Calculated properties

When Zn2HfSnO6 (space group R3) (+4.5% shear strain between [0001] and [11-20]) is calculated with HSE06@PBE (remark: doubtful: the step to a band edge, which was taken from another method's bands, may not hold here), the computed VBM–CBM gap is 4.25 eV.

We ran HSE06+D3(BJ) on Cu2O (space group Pn-3m) (+1.5% uniaxial strain along [111]) and found that its computed direct band gap is 2.076 eV. Experimentally, unstrained Cu2O (cubic, Pn-3m) has a band gap of 2.17 eV (298 K).

We ran rev-vdW-DF2 on Mn3Sb2Ta3 (space group Pmm2) and found that its net spin moment is 0.68 μB per atom.

When GeN8Si2SnZn4 (space group P1) (-3% biaxial strain in the (001) plane) is calculated with DFT-PBE, the distance from nitrogen to the furthest atom in its first coordination sphere is 2.098 Å and the strain component in the direction normal to (001) is 2.425 %.

We ran DFT-PBE on AgSn2 (space group Fm-3m) and found that its arithmetic mean of the Voigt and Reuss shear moduli is 3.57 GPa, its isotropic Young's modulus in the Voigt–Reuss–Hill (VRH) scheme is 10.47 GPa, its C11 is 70.00 GPa, its C12 is 45.60 GPa, its C44 is 1.04 GPa and its Poisson's ratio (Hill) is 0.468.

We ran DFT-PBE on Co2GeHf3 (space group Fd-3m) and found that its unit cell dimension a is 11.63 Å.

We ran PET-MAD-S 1.6 (machine-learned potential) on SiSn (space group P6_3mc) (+1% uniaxial strain along [1-100]) and found that its V/N is 27.5 A^3/atom.

We ran PET-OMat-S+D3(BJ) (machine-learned potential) on CuAlCl4 (space group P2/m) (+2.4% uniaxial strain along [100]) and found that its strain energy per atom is 0.846 meV/atom and its uniaxial stress (+ tensile, − compressive) is 0.493 GPa.

When Pb2SnTiO6 (space group Imm2) is calculated with LDA+U (remark: without LO-TO splitting), the highest Γ-point phonon frequency is 801 1/cm.

We ran DFT-PBEsol on Ga3N7Sc3Y (space group R3m) and found that its computed VBM–CBM gap is 0.45 eV.

When D019 V3Sn (space group P63/mmc) (at 8 GPa) is calculated with PET-OMat-S (machine-learned potential), the V/N is 14.8 A^3/atom. In experiments on V3Sn (P63/mmc) at ambient pressure, the volume is 15.99 Å³/atom (diffraction).

We ran DFT (r2SCAN) on a free-standing 2D crystal of C3Ge2Pb (remark: doubtful) and found that its electron work function is 4.12 eV.

When HfN4Nb3 (space group Pm-3m) is calculated with DFT-PBEsol, the mass density is 9.961 g/cm^3, the mean nearest-neighbour distance is 2.203 Å, the unit cell dimension a is 4.406 Å and the mean Nb-site bond distance (CN = 6) is 2.203 Å.

We ran r2SCAN+D3(BJ) on MoSTe (space group R3m) (+2% uniaxial strain along [1-100]) and found that its unit cell dimension a is 3.397 Å, its lattice constant c is 19.43 Å, its mass density is 6.640 g/cm^3, its mean nearest-neighbour distance is 2.519 Å, its shortest bond length from Te to its first coordination sphere is 2.706 Å and its distance from tellurium to the furthest atom in its first coordination sphere is 2.722 Å.

We ran PET-OMat-S (machine-learned potential) on BaSrHf2O6 (space group P4/mmm) (+2% uniaxial strain along [110], other dimensions held) (remark: doubtful: the cells may differ in a second way, such as a distortion that only some of them made, so their differences needn't come from the stated change) and found that its strain energy per atom is 4.874 meV/atom and its uniaxial stress (+ tensile, − compressive) is 5.610 GPa.

When Sn2GeSiO8 (space group C2) (+3% uniaxial strain along [100]) is calculated with MACE-MPA-0 (machine-learned potential), the V/N is 18.5 A^3/atom.

When Hg3InO2 (space group Pmma) is calculated with DFT-PBE, the density of states within about 0.4 eV of the Fermi energy is 0.272 states/eV per atom.

When CaCdF4 (space group P4/nmm) is calculated with PBE+D3(BJ), the V/N is 14.6 A^3/atom.

When AsLuO6Pb2 (space group P4/mmm) (at 15 GPa) is calculated with DFT-PBEsol, the V/N is 12.3 A^3/atom.

When HfZrSe2Te2 (space group Pm) (-2.4% uniaxial strain along [001], other dimensions held) is calculated with PBE+D3(BJ), the density of states within about 0.2 eV of the Fermi energy is 0.234 states/eV per atom, the strain energy per atom is 4.733 meV/atom and the uniaxial stress (+ tensile, − compressive) is -2.299 GPa.

When BiMn6Sn (space group P-6m2) (-2% biaxial strain in the (11-20) plane) is calculated with DFT (LDA), the net spin moment is 1.39 μB per atom.

When ScInSiS (space group P3m1) is calculated with r2SCAN+rVV10, the V/N is 24.4 A^3/atom.

We ran PET-MAD-S 1.6 (machine-learned potential) on gallium vanadate (space group Pmc2_1) (remark: without LO-TO splitting) and found that its highest Γ-point phonon frequency is 831 1/cm.

When CdTe2Zn (space group R3m) is calculated with DFT-PBE (remark: without LO-TO splitting), the highest Γ-point phonon frequency is 164 1/cm.

We ran DFT (r2SCAN) on MoSe8TiW2 (space group Pmm2) (at 1 GPa) and found that its density of states within about 0.4 eV of the Fermi energy is 0.247 states/eV per atom.

We ran DFT-PBE on TaNbN2 (space group Imm2) and found that its V/N is 10.9 A^3/atom.

When Cd6S5Se (space group P3m1) is calculated with PW91, the V/N is 26.2 A^3/atom.

We ran DFT-PBE on SrCaTi2O6 (space group P4/mmm) (on the lattice of SrCaHf2O6) (remark: doubtful) and found that its m_h* (harmonic average over directions) is 1.304 m_0.

We ran DFT-PBE on corundum-type indium oxide (space group R-3c) (+3% biaxial strain in the (0001) plane) and found that its average electron effective mass is 0.13 m_0. In experiments on unstrained In2O3 (cubic, Ia-3), the electron mass is 0.3 m_e.

We ran SevenNet-l3i5+D3(BJ) (machine-learned potential) on In2Ga3N5 (space group R3m) (+1% biaxial strain in the (0001) plane) and found that its strain energy per atom is 2.600 meV/atom and its direction-averaged in-plane stress σ_ip (positive for tension) is 3.110 GPa.

When iron (space group Fm-3m) is calculated with PW91 (remark: doubtful), the net spin moment is 0.47 μB per atom. As measured, Fe (Im-3m) has a saturation moment per atom of 2.22 μB (ground state).

We ran DFT-PBE on Fe2Co3Ni3 (space group P4mm) (+1% uniaxial strain along [001]) and found that its computed VBM–CBM gap is 0.00 eV.